Computed values

Q: What does r2SCAN meta-GGA give for CaEu3N2 (R3m)?
A: The volume per atom is 24.4 Å^3/atom.

Q: What does GGA-PBE give for Fe2CoGa (P-43m)?
A: The volume per atom is 11.8 Å^3/atom.
Experiment gives Fe2CoGa (Fm-3m) a volume of 11.99 Å³/atom (diffraction).

Task: estimate the r2SCAN meta-GGA result for monoclinic Ni₅O₈ (nickel oxide) (C2/m, #12).
Answer: volume per atom 9.3 Å^3/atom

Q: What does r2SCAN+rVV10 give for orthorhombic TiMn₂Pt₃Sb₃ (titanium manganese platinum antimonide) (Imm2, #44)?
A: The volume per atom is 19.9 Å^3/atom.

Task: estimate the r2SCAN+rVV10 result for Mg3Cd3Mn2Te8 (Pmn21).
Answer: volume per atom 33.6 Å^3/atom

Q: What does r2SCAN meta-GGA give for CsMoF4 (C2)?
A: The volume per atom is 20.9 Å^3/atom.

Task: estimate the r2SCAN meta-GGA result for rhombohedral TlAsO₃ (R3̄, #148).
Answer: volume per atom 18.5 Å^3/atom

Q: What does r2SCAN+U give for LiMn2ScO4 (Cmmm)?
A: The volume per atom is 10.6 Å^3/atom.

Task: estimate the r2SCAN meta-GGA result for orthorhombic Zr₃B₄ (zirconium boride) (Immm, #71).
Answer: volume per atom 12.1 Å^3/atom

Task: estimate the r2SCAN meta-GGA result for inverse spinel FeMn₂O₄ (Imma, #74).
Answer: volume per atom 10.9 Å^3/atom

Q: What does r2SCAN meta-GGA give for NaBiMgIrO6 (R3)?
A: The volume per atom is 12.3 Å^3/atom.

Q: What does r2SCAN meta-GGA give for tetragonal CsCoFeO₄ (cesium cobalt iron oxide) (I4̄, #82)?
A: The volume per atom is 19.7 Å^3/atom.